DFT results

| compound | space group | case | functional | average volume per atom [Å3/atom] | experiment |
|---|---|---|---|---|---|
| Ba₃HfZr₂P₆ | #12 | - | DFT (PBEsol) | 23.7 | - |
| GeH₂Br₂ | #15 | - | SevenNet-0+D3(BJ) (machine-learned potential) | 24.0 | - |
| C₁₀H₂Cl₂O₂S₂ | #14 | at 6 GPa | PET-OMat-S+D3(BJ) (machine-learned potential) | 11.1 | C10H2Cl2O2S2 (P21/c) at ambient pressure: volume = 14.55 Å³/atom (100 K, diffraction) |
| Zr₂Ag₂ZnF₁₄ | #12 | - | HSE06 hybrid DFT | 14.7 | - |